DFT results

Calculations on β-Pd3Mg in Pm-3m, no. 221 with RPBE (remark: not checked against measurements) yield an electron-phonon coupling constant λ of 0.266, a transport electron-phonon coupling constant λ_tr of 0.291 and a logarithmic average phonon energy ω_log of 11.0 meV.
Calculations on Pd2CaP2 in I4/mmm, no. 139 with PBEsol (remark: not checked against measurements) yield an electron-phonon coupling constant λ of 0.419, a transport electron-phonon coupling constant λ_tr (along a) of 0.525, a transport electron-phonon coupling constant λ_tr (along c) of 0.361 and a logarithmic average phonon energy ω_log of 15.6 meV. As measured, it has an electron–phonon coupling constant of 0.46 (single crystal, by McMillan's formula).
With RPBE, we obtain for Al2IrLi in Fm-3m, no. 225 (remark: not checked against measurements) an electron-phonon coupling constant λ of 0.463, a transport electron-phonon coupling constant λ_tr of 0.460 and a logarithmic average phonon energy ω_log of 16.2 meV.
Calculations on SnCuMg in F-43m, no. 216 with r²SCAN (remark: not checked against measurements) yield an electron-phonon coupling constant λ of 0.277, a transport electron-phonon coupling constant λ_tr of 0.259 and a logarithmic average phonon energy ω_log of 15.7 meV.
Calculations on AlB2-type TaB2 in P6/mmm with RPBE (remark: not checked against measurements) yield an electron-phonon coupling constant λ of 0.998, a transport electron-phonon coupling constant λ_tr (along a) of 0.935, a transport electron-phonon coupling constant λ_tr (along c) of 0.997 and a logarithmic average phonon energy ω_log of 20.5 meV.
Calculations on InMgLi2 in Fm-3m, no. 225 with PBEsol (remark: not checked against measurements) yield an electron-phonon coupling constant λ of 0.379, a transport electron-phonon coupling constant λ_tr of 0.360 and a logarithmic average phonon energy ω_log of 14.7 meV.
Calculations on HfIr3 in Pm-3m with r2SCAN+SOC (remark: not checked against measurements) yield an electron-phonon coupling constant λ of 0.342, a transport electron-phonon coupling constant λ_tr of 0.339 and a logarithmic average phonon energy ω_log of 16.4 meV.
Calculations on Ca2Pd3Ge in R-3m with PBEsol (remark: not checked against measurements) yield an electron-phonon coupling constant λ of 0.193, a transport electron-phonon coupling constant λ_tr (along a) of 0.188, a transport electron-phonon coupling constant λ_tr (along c) of 0.208 and a logarithmic average phonon energy ω_log of 13.9 meV.